Simulation summary

HSE06 hybrid DFT gives Ta4FeCo (I422) (+1.5% shear strain between [110] and [001]) a density of states within about 0.2 eV of the Fermi energy of 0.655 states/eV per atom, an E_strain of 0.734 meV per atom and a shear stress τ of 1.017 GPa.
AM05 predicts that hexagonal Zn₂Pt₃Sr (P6/mmm) has a density of states within about 0.2 eV of the Fermi energy of 0.355 states/eV per atom.
GGA-PBEsol predicts that tetragonal WV₂ (I4/mmm) (on the lattice of Ta2W) has a frequency of the lowest Γ-point optical mode (negative values denote imaginary frequencies) of 149.0 cm^-1.
r2SCAN meta-GGA gives tetragonal GaPtCa₂N (P4/mmm) a frequency of the lowest Γ-point optical mode (negative values denote imaginary frequencies) of 31.72 cm^-1.
MACE-MPA-0 (machine-learned potential) predicts that orthorhombic Cu₂TlKCl₄ (I222) has an average volume per atom of 29.5 Å³ per atom.
r2SCAN meta-GGA gives trigonal Ga₅InP₃As₃ (P3m1) a hole effective mass mh* harmonically averaged over directions of 0.259 mₑ.
optB88-vdW predicts that Zr3RuPd2Al3 (P-62m) has an average volume per atom of 17.7 Å³ per atom.
GGA-PBEsol gives orthorhombic HgMn₃S₃Te (Pmm2) (on the lattice of Mg3HgS3Te) a density of states within about 0.2 eV of the Fermi energy of 0.257 states/eV per atom, a DOS spin polarization near EF of -36.51 % and a highest spin moment of any atom of 4.364 Bohr magnetons.
HSE06 hybrid DFT predicts that tetragonal Al₄PtSi (P4/mmm) has a density of states within about 0.2 eV of the Fermi energy of 0.166 states/eV per atom, a VRH shear modulus G of 59.94 GPa, an E_Hill of 152.9 GPa, a C11 of 194.5 GPa, a C12 of 70.97 GPa and a C13 of 81.33 GPa.
In the lab, unstrained Ca3SiO (Imma) shows a band gap of 0.87 eV (powder, diffuse reflectance). HSE06 hybrid DFT predicts that Ca3SiO (Imma) (+1% biaxial strain in the (001) plane) has a calculated E_gap of 0.58 eV.
r²SCAN+rVV10 gives rhombohedral Ge₂MnSe₄ (R-3m) (at 1 GPa) a frequency of the lowest Γ-point optical mode (negative values denote imaginary frequencies) of 40.06 cm^-1.
r²SCAN+D3(BJ) gives monoclinic Al₃WTi₂ (P2/m) an average volume per atom of 15.4 Å³ per atom.
rev-vdW-DF2 gives monoclinic SnIrTe₄ (C2/m) (remark: doubtful: it includes the strain energy of another functional's geometry) an enthalpy of formation of -0.20 eV/atom.
r2SCAN meta-GGA predicts that tetragonal Zn₂LaMg₂ (I4/mmm) has a unit-cell parameter a of 4.371 Å, a lattice parameter c of 12.02 Å, a ρ_calc of 4.602 g/cm^3, an avg. NN distance rNN of 2.787 Å, a shortest center-to-vertex distance in the Mg coordination polyhedron of 2.805 Å and a longest Mg–X distance (X = first-shell neighbor) of 3.091 Å.
GGA-PBEsol predicts that tetragonal AlRh₃ (P4/mbm) has a phonon-induced electrical resistivity parallel to the basal plane at room temperature of 19.64 μΩ cm, a ρph(300 K) along c of 15.33 μΩ cm, a λ of 0.334 and a conduction-electron mean free path at room temperature of 5.764 nm.
WC predicts that orthorhombic RuMoCr (Imma) (remark: doubtful: it includes the strain energy of another functional's geometry) has an enthalpy of mixing ΔH_mix from the Fd-3m end members Cr₂Ru and Mo₂Ru of 30.62 meV per atom.